Calculated properties

ordered Mg0.5Zn0.5O in R-3m was studied in SevenNet-l3i5 (machine-learned potential), where its Hill shear modulus equals 66.02 GPa, its E_VRH equals 174.3 GPa, its relative energy vs. the Cm polymorph equals 36.39 meV atom⁻¹, its Hill-averaged Poisson ratio equals 0.320, its polycrystalline P-wave velocity equals 6.998 km s⁻¹ and its transverse wave speed cT in a polycrystalline solid equals 3.601 km s⁻¹.

Within PET-OMat-S (machine-learned potential), O4TaW in I4_1md (remark: doubtful: it relaxed to a cell whose proportions differ from the given one's by over 8%) is found to have a Hill shear modulus of 76.20 GPa, an E_VRH of 202.9 GPa, an elastic stiffness c11 of 424.6 GPa, an elastic stiffness c12 of 20.69 GPa, an elastic stiffness c13 of 146.9 GPa and an elastic stiffness c33 of 329.5 GPa.

Within DFT-PBEsol, ordered Ga0.5Al0.5Bi in R3m (lattice fixed to that of GaAlSb2) is found to have a Hill shear modulus of 22.31 GPa, an E_VRH of 60.11 GPa, an elastic stiffness c11 of 100.6 GPa, an elastic stiffness c12 of 51.24 GPa, an elastic stiffness c13 of 44.97 GPa and an elastic stiffness c33 of 106.2 GPa.

N2OTi2 in Cmc2_1 was studied in DFT-PBEsol, where its Hill shear modulus equals 27.99 GPa, its E_VRH equals 77.06 GPa, its Hill-averaged Poisson ratio equals 0.376, its polycrystalline P-wave velocity equals 7.037 km s⁻¹ and its transverse wave speed cT in a polycrystalline solid equals 3.132 km s⁻¹.

Within SevenNet-0 (machine-learned potential), ordered Zn2Sn0.5Si0.5O4 in I-4 is found to have a Hill shear modulus of 31.08 GPa, an E_VRH of 85.30 GPa, an elastic stiffness c11 of 133.2 GPa, an elastic stiffness c12 of 98.11 GPa, an elastic stiffness c13 of 98.54 GPa and an elastic stiffness c33 of 145.2 GPa.

Within PET-OMAD-S (machine-learned potential), HfNbSi4 in Amm2 is found to have a Hill shear modulus of 87.67 GPa and an E_VRH of 218.9 GPa.

Within MACE-MPA-0 (machine-learned potential), Sr2CuTeO6 in Fm-3m is found to have a Hill shear modulus of 45.30 GPa, an E_VRH of 120.3 GPa, a Hill-averaged Poisson ratio of 0.327, a polycrystalline P-wave velocity of 5.468 km s⁻¹, a transverse wave speed cT in a polycrystalline solid of 2.771 km s⁻¹ and a θD from elastic constants of 393.1 K. Measurements on Sr2CuTeO6 (I4/m) find a Debye temperature of 381 K (polycrystal, calorimetric, T^3 term of the heat capacity below 10 K).

Within MACE-MPA-0 (machine-learned potential), ordered TiTa0.5Nb0.5O4 in C2/m is found to have a Hill shear modulus of 78.53 GPa and an E_VRH of 207.8 GPa.